Computed values

Formula  Space group  System  Theory  Remark  Result  experiment
RuCuAl4  P21/m  (100) surface, 8.2 Å film  DFT (PBEsol)  -  work function 4.46 eV  -
MnP-type PtGe(001) surface  Pnma  12.2 Å film  SCAN  -  density of states within about 0.2 eV of the Fermi level 0.311 states/eV per atom  -
trigonal ordered Ga₀.₅Al₀.₅Sb  P3m1  -  PBE+D3(BJ)  doubtful: it includes the strain energy of another functional's geometry  energy of formation -0.08 eV per atom  -
hexagonal Co₃Ge₂(112̄0) surface  P6̄m2  7.7 Å film  DFT (PBE)  -  density of states within about 0.2 eV of the Fermi level 1.019 states/eV per atom; spin polarisation near the Fermi level -34.22 %; largest spin moment on one atom 0.965 μB  -
trigonal Sn₂GeSeTe₂  P3m1  -  PET-MAD-S 1.6 (machine-learned potential)  -  lowest optical phonon at the zone centre (negative if imaginary) 43.83 cm⁻¹  -
trigonal CdZn₅S₃Se₃  P3m1  -  DFT (r2SCAN)  -  lattice constant a 3.947 Å; lattice constant c 19.59 Å  -
orthorhombic PdNiGe(100) surface  Pmn2₁  7.8 Å film  DFT (r2SCAN)  doubtful: it includes the strain energy of another functional's geometry  surface energy 1.40 J/m²  -
orthorhombic RhPbBi(010) surface  Ima2  13.4 Å film  DFT (PBEsol)  -  density of states within about 0.2 eV of the Fermi level 0.566 states/eV per atom  -
tetragonal HfSiO₄(100) surface  I4̄m2  5.6 Å film  SevenNet-0+D3(BJ) (machine-learned potential)  -  surface energy 0.81 J/m²  -
CsCl-type LiHg  Pm3̄m  substitutional Zr impurity at the Li site (Zr_Li), 1 in 16  WC  -  density of states within about 0.4 eV of the Fermi level 0.388 states/eV per atom  -
trigonal ordered W₀.₅Mo₀.₅Te₂  P3̄m1  -  DFT (r2SCAN)  -  calculated widest gap near the Fermi level 0.829 eV; calculated gap between filled and empty levels 0.829 eV  -
monoclinic ordered In₀.₂Ga₀.₄Al₀.₄As₀.₄P₀.₆  Cm  -  DFT (PBE)  -  energy of formation -0.42 eV per atom  -
nitratine (NaNO₃)  -  substitutional F impurity at the O site (F_O), 8.33% F  DFT (r2SCAN)  -  lattice constant a 5.104 Å; lattice constant c 16.41 Å; mean distance from the doped site to its nearest neighbour 2.095 Å; change in volume per atom 2.350 %  -
cubic NiIr₃  Pm3̄m  -  DFT (PBEsol)  -  bulk modulus 339 GPa  -
rhombohedral ordered NaLiTe₀.₅Se₀.₅(112̄0) surface  R3m  11.8 Å film  DFT (PBEsol)  -  electron affinity 2.36 eV  -
Mg2H4MoWO10  P1  -  DFT (PBEsol)  -  volume 11.8 Å³ per atom  -
CdHgS2  Pmn21  (110) surface, 14.6 Å film  DFT (r2SCAN)  -  electron affinity 4.73 eV  -
rhombohedral BiSbTe₃  R3m  ultrathin sheet, 1 layer  PBE0@PBE  doubtful  electron affinity 3.79 eV  -
hexagonal Rb₃Bi(0001) surface  P6₃/mmc  5.8 Å film  DFT (PBE)  -  calculated band gap 0.16 eV  -
HfZrTi6Si8  Cmmm  -  DFT (PBE)  -  density of states within about 0.4 eV of the Fermi level 0.574 states/eV per atom  -
rhombohedral ordered AlP₀.₆As₀.₄(112̄0) surface  R3m  3.9 Å film  DFT (PBE)  -  calculated smallest direct gap 2.212 eV  -
WMo3S4Te4  P3m1  Fe substituting for Mo (site 1 of 3), 1 in 9  rVV10  -  lattice constant a 3.402 Å; lattice constant c 26.54 Å; mean distance from the doped site to its 6 nearest neighbours 2.522 Å; change in volume per atom -0.326 %  -
orthorhombic AlB₂P₃  Cmc2₁  neutral missing B atom (v_B), 72-atom cell  DFT (PBE)  -  largest spin moment on one atom 0.116 μB  -
LuRuS2  R-3m  (11-20) surface, 5.8 Å film  DFT (PBE)  -  mean distance to the nearest neighbour 2.446 Å; distance between the film's outermost nuclei 3.850 Å; shortest distance between two atoms 2.286 Å  -
2H-PbI₂  -  -  PBE+D3(BJ)  -  calculated smallest direct gap 2.163 eV  band gap 2.55 eV (a direct gap, at about 4 K, from the exciton series)
HgZnSe2  P3m1  -  RPBE  -  calculated band gap 0.00 eV  -
trigonal PtSTe  P3m1  ultrathin sheet, 4 layers  DFT (PBE)  doubtful  work function 3.94 eV  -
wurtzite MgTe  -  -  DFT (PBEsol)  -  lattice constant a 4.563 Å; lattice constant c 7.412 Å  a = 4.54, c = 7.395 Å
cubic Ga₄P₃N  P4̄3m  -  DFT (PBE)  -  density of states within about 0.4 eV of the Fermi level 0.040 states/eV per atom; energy of mixing from GaN and GaP in the F-43m structure 150.5 meV/atom  -
TiSi  -  (010) slab, about 8 Å thick, with Mo for the outermost Ti  AM05  -  density of states within about 0.2 eV of the Fermi level 0.852 states/eV per atom; largest spin moment on one atom 0.000 μB  -
ThTi2O6  C2/c  In substituting for Ti, 12.5% In  DFT (r2SCAN)  doubtful: the cells may differ in a second way, such as a distortion that only some of them made, so their differences needn't come from the stated change  calculated widest gap near the Fermi level 3.456 eV; calculated gap between filled and empty levels 0.043 eV  -
tetragonal Fe₂CoAl(110) surface  P4/mmm  7.7 Å film  DFT (PBEsol)  -  work function 4.72 eV  -